Compound & Space group & Method & Result & lab value \\
\hline
Cs2KPuO5 & Immm & r²SCAN & mean atomic volume 21 Å³/atom & - \\
Ca4PrO(BO3)3 & Cm & r²SCAN & mean atomic volume 13 Å³/atom & volume 13.05 Å³/atom (296 K, diffraction) \\
La$_{2}$SnN & Cccm & r2SCAN+rVV10 & bulk modulus B$_{0}$ 39 GPa & - \\
C$_{14}$H$_{18}$N$_{2}$O$_{3}$S & P$\bar{1}$ & r2SCAN+rVV10 shifted to the HSE06 gap & direct absorption edge (α = 1 μm⁻¹) 3.65 eV; theoretical absorption threshold measured from the band-gap energy 0.06 eV; direct absorption edge (α = 10 μm⁻¹) 3.95 eV; direct-transition absorption coefficient α(589 nm) 0.00 per μm; η$_{max}$ of an ideal 0.5 μm thick solar cell (direct transitions only) 0.7 % & - \\
Heusler LaAu$_{2}$In & Fm$\bar{3}$m & r²SCAN & reflectance at a wavelength of 450 nm 31 %; reflectance at a wavelength of 550 nm 63 %; reflectance at a wavelength of 633 nm 74 %; reflectance at a wavelength of 650 nm 74 % & - \\
SrEuAsBr & R3m & r2SCAN+rVV10 & europium site moment 6.85 μB; arsenic site moment -0.06 μB & - \\
Pd$_{2}$Bi$_{2}$Te & Cmc2$_{1}$ & r²SCAN & unscreened Drude plasma energy 3.69 eV; smallest principal Drude plasma energy ħω_p 2.56 eV; lowest plasmon excitation energy 15.61 eV; LSPR quality factor −ε′/ε″ (λ = 633 nm) 0.38; solar absorptance α$_{s}$ (opaque) 34 %; daylight transmission at 10 nm thickness 20 % & - \\
Li$_{4}$PmHo$_{3}$Te$_{8}$ & R$\bar{3}$m & r2SCAN+rVV10 & in-plane electron effective mass m*$_{ab}$ 0.38 mₑ; conduction-band effective mass along c 0.52 mₑ & - \\
Mg$_{5}$In$_{6}$Ga & Immm & r²SCAN & modulus of elasticity in shear 17.3 GPa; E 46.3 GPa; Poisson's coefficient ν 0.34; volumetric mass density 5.40 g/cm3; hydrostatic bulk modulus 47.7 GPa; Ranganathan–Ostoja-Starzewski anisotropy index 0.15 & - \\
K$_{3}$Pb$_{2}$NpSe$_{6}$ & C2/m & r2SCAN+rVV10 & formation energy per atom -1.2 eV atom⁻¹ & - \\
HfZr$_{4}$C$_{4}$ & I4/m & r²SCAN & shortest Zr–C distance 2.24 Å; shortest Hf–C distance 2.31 Å & - \\
TiNb$_{5}$Sb$_{2}$ & P$\bar{4}$m2 & r²SCAN & absorptive part ε$_{2}$ of the interband dielectric function averaged from 800 to 2500 nm 46 & - \\